| Formula | Symmetry | System | Functional | Remark | Highest zone-center phonon [cm⁻¹] | observed |
|---|---|---|---|---|---|---|
| cubic Ca3InN (calcium indium nitride) | Pm-3m | - | GGA-PBEsol | without LO-TO splitting | 278 | - |
| Y3Sc2GaN6 | Cmmm | - | PET-OMAD-S (machine-learned potential) | without LO-TO splitting | 563 | - |
| trigonal MgGeSe2 | P-3m1 | - | r²SCAN | without LO-TO splitting | 272 | - |
| YZnNiPb2 | I-4m2 | - | GGA-PBEsol | without LO-TO splitting | 176 | - |
| monoclinic HgLi2GeS2Se2 | C2 | - | GGA-PBEsol | without LO-TO splitting | 398 | - |
| rhombohedral V3Mo2 intermetallic | R-3m | -2.25% uniaxial strain along [0001], other dimensions held | GGA-PBEsol | without LO-TO splitting | 288 | - |
| monoclinic HfTa2Pt2S10 (hafnium tantalum platinum sulfide) | C2/m | +0.75% biaxial strain in the (100) plane | rVV10 | without LO-TO splitting | 355 | - |
| trigonal Hf3NbGa2N2 (hafnium niobium gallium nitride) | P3m1 | - | GGA-PBEsol | without LO-TO splitting | 563 | - |
| monoclinic HfZrSnS6 (hafnium zirconium tin sulfide) | Cm | - | rVV10 | without LO-TO splitting | 320 | - |
| rhombohedral CoNiGe4 (cobalt nickel germanide) | R-3m | - | r²SCAN | without LO-TO splitting | 246 | - |
| trigonal CaBi2O6 (calcium bismuth oxide) | P-31m | +1% biaxial strain in the (0001) plane | GGA-PBEsol | without LO-TO splitting | 554 | - |
| trigonal Hf5ZrO3 (hafnium zirconium oxide) | P31m | - | PET-OMat-S (machine-learned potential) | without LO-TO splitting | 375 | - |
| ScTa5 | Cmmm | - | PET-OMAD-S (machine-learned potential) | without LO-TO splitting | 222 | - |
| β-silicon nitride | P6_3/m | +0.5% biaxial strain in the (0001) plane | GGA-PBEsol | without LO-TO splitting | 1032 | unstrained Si3N4 (beta, P63/m): highest zone-centre phonon 1045 cm⁻¹ (ceramic, 300 K, micro-Raman) |
| orthorhombic SbInO3 | Pna2_1 | - | r²SCAN | without LO-TO splitting | 604 | - |
| MgCdSn2O6 | R3 | - | r²SCAN | without LO-TO splitting | 703 | - |
| Heusler InNi2Zr | Fm-3m | - | HSE | without LO-TO splitting | 197 | - |
| rhombohedral B7N6As | R3m | - | PET-OMat-S (machine-learned potential) | without LO-TO splitting | 1198 | - |
| orthorhombic CsO2Cl | Cmcm | - | GGA-PBEsol | without LO-TO splitting | 826 | - |
| monoclinic RbVCl6 (rubidium vanadium chloride) | C2/m | - | GGA-PBEsol | without LO-TO splitting | 344 | - |
| Mg2ScSn | P4/mmm | +1.2% biaxial strain in the (001) plane | GGA-PBEsol | without LO-TO splitting | 267 | - |
| wolframite-type indium tantalate | - | +2.25% shear strain between [100] and [010] | GGA-PBEsol | without LO-TO splitting | 802 | unstrained InTaO4 (P2/c): highest zone-centre phonon 829 cm⁻¹ (powder, Raman scattering) |
| cubic Ag3SbO4 | P-43n | -2% uniaxial strain along [110] | HSE | without LO-TO splitting | 719 | - |
| tetragonal magnesium selenide (MgSe) | P4_2/mnm | - | GGA-PBEsol | without LO-TO splitting | 310 | - |
| tetragonal BaSr2AlO (barium strontium aluminum oxide) | P4/mmm | - | SevenNet-0 (machine-learned potential) | without LO-TO splitting | 219 | - |
| tetragonal In2CdF4 (indium cadmium fluoride) | I4/mmm | +3.6% biaxial strain in the (001) plane, other dimensions held | rVV10 | without LO-TO splitting | 334 | - |
| trigonal MoTi2C2Si | P3m1 | - | GGA-PBEsol | without LO-TO splitting | 691 | - |
| triclinic ordered InSe2.5S0.5 | P1 | -1% uniaxial strain along [001] | r²SCAN+D3(BJ) | without LO-TO splitting | 300 | - |
| tetragonal V4GaSi (vanadium gallium silicide) | P4/mmm | - | GGA-PBEsol | without LO-TO splitting | 378 | - |
| Ca2In2S5 | P-3m1 | - | vdW-DF2 | without LO-TO splitting | 369 | - |
| tetragonal Zr2CuAs4 (zirconium copper arsenide) | P-4m2 | - | HSE | without LO-TO splitting | 230 | - |
| tetragonal CaHf2Pt2 intermetallic | I4/mmm | - | r²SCAN | without LO-TO splitting | 188 | - |